{"formula": "wollastonite-type calcium metagermanate", "case": "biaxially strained by +1.6% in the (001) plane", "xc": "DFT-r2SCAN", "a-axis length [Å]": 7.437, "lattice parameter b [Å]": 7.679, "c-axis lattice parameter [Å]": 8.062, "ρ_calc [g/cm3]": 3.594, "mean distance to the closest neighbouring atom [Å]": 1.863, "shortest Ge–neighbor distance in the first coordination shell [Å]": 1.711, "lab value": "CaGeO3 (P-1): a = 7.292 Å (crystal structure refinement, on the paper's own axes); unstrained CaGeO3 (wollastonite type, P-1): density 3.75 g/cm³"}
{"formula": "Ge6Si5C3", "sg": "Cm", "case": "at 8 GPa", "xc": "DFT-r2SCAN", "a-axis length [Å]": 25.19, "lattice parameter b [Å]": 3.504, "c-axis lattice parameter [Å]": 5.054, "ρ_calc [g/cm3]": 4.645, "mean distance to the closest neighbouring atom [Å]": 2.030, "shortest Si–neighbor distance in the first coordination shell [Å]": 1.880}
{"formula": "C8H2Cl4O4", "sg": "C2/m", "case": "at 3 GPa", "xc": "HSE06+D3", "a-axis length [Å]": 7.934, "lattice parameter b [Å]": 10.92, "c-axis lattice parameter [Å]": 5.209, "ρ_calc [g/cm3]": 2.238, "mean distance to the closest neighbouring atom [Å]": 1.334, "shortest Cl–neighbor distance in the first coordination shell [Å]": 1.692}
{"formula": "BiLaKCsSe4", "sg": "P2/m", "xc": "DFT-HSE06", "a-axis length [Å]": 7.613, "lattice parameter b [Å]": 4.390, "c-axis lattice parameter [Å]": 8.482, "ρ_calc [g/cm3]": 5.132, "mean distance to the closest neighbouring atom [Å]": 3.123, "β (conventional cell) [deg]": 107.4}
{"formula": "Eu2O2Se", "sg": "P-3m1", "case": "+3% uniaxial deformation along [11-20]", "xc": "DFT-PBEsol", "a-axis length [Å]": 3.861, "c-axis lattice parameter [Å]": 6.894, "ρ_calc [g/cm3]": 7.581, "mean distance to the closest neighbouring atom [Å]": 2.438, "shortest Se–neighbor distance in the first coordination shell [Å]": 2.997, "largest Se–ligand distance in the first coordination shell [Å]": 3.037, "lab value": "unstrained Eu2O2Se (P-3m1): a = 3.902 Å (single crystal, 100 K, single-crystal X-ray diffraction)"}
{"formula": "C12H4I4O2S4", "sg": "P-1", "case": "at 4 GPa", "xc": "r²SCAN+rVV10", "a-axis length [Å]": 6.524, "lattice parameter b [Å]": 6.921, "c-axis lattice parameter [Å]": 9.376, "ρ_calc [g/cm3]": 3.671, "mean distance to the closest neighbouring atom [Å]": 1.423, "shortest H–neighbor distance in the first coordination shell [Å]": 1.077, "lab value": "C12H4I4O2S4 (P-1): a = 7.1, b = 7.729, c = 9.751 Å (single crystal, 300 K, synchrotron single-crystal X-ray diffraction, on the paper's own axes)"}
{"formula": "NiAg8In5", "sg": "Amm2", "xc": "DFT-r2SCAN", "a-axis length [Å]": 4.603, "lattice parameter b [Å]": 3.111, "c-axis lattice parameter [Å]": 36.34, "ρ_calc [g/cm3]": 9.547, "mean distance to the closest neighbouring atom [Å]": 2.856, "shortest Ni–neighbor distance in the first coordination shell [Å]": 2.843}
{"formula": "ULa6O12", "sg": "R-3", "xc": "DFT-r2SCAN", "a-axis length [Å]": 10.48, "c-axis lattice parameter [Å]": 9.993, "ρ_calc [g/cm3]": 6.623, "mean distance to the closest neighbouring atom [Å]": 2.262, "shortest La–neighbor distance in the first coordination shell [Å]": 2.358, "largest La–ligand distance in the first coordination shell [Å]": 2.794, "lab value": "a = 10.468, c = 9.982 Å (diffraction)"}
{"formula": "Pb3Gd5C", "sg": "P-6c2", "xc": "PBE+U", "a-axis length [Å]": 9.297, "c-axis lattice parameter [Å]": 6.567}
{"formula": "WYN3", "sg": "C2/m", "xc": "DFT-HSE06", "a-axis length [Å]": 13.69, "lattice parameter b [Å]": 3.541, "c-axis lattice parameter [Å]": 5.900, "ρ_calc [g/cm3]": 7.316, "mean distance to the closest neighbouring atom [Å]": 1.945, "β (conventional cell) [deg]": 92.90}
{"formula": "ordered Mg0.25Cd0.25Zn0.25Hg0.25Te", "sg": "Pmm2", "xc": "DFT-r2SCAN", "a-axis length [Å]": 4.530, "lattice parameter b [Å]": 4.542, "c-axis lattice parameter [Å]": 12.90, "ρ_calc [g/cm3]": 5.711, "mean distance to the closest neighbouring atom [Å]": 2.762, "shortest Te–neighbor distance in the first coordination shell [Å]": 2.680}
{"formula": "Co2Ba3O6", "sg": "I4/mmm", "xc": "PBE+U", "a-axis length [Å]": 4.036, "c-axis lattice parameter [Å]": 21.35}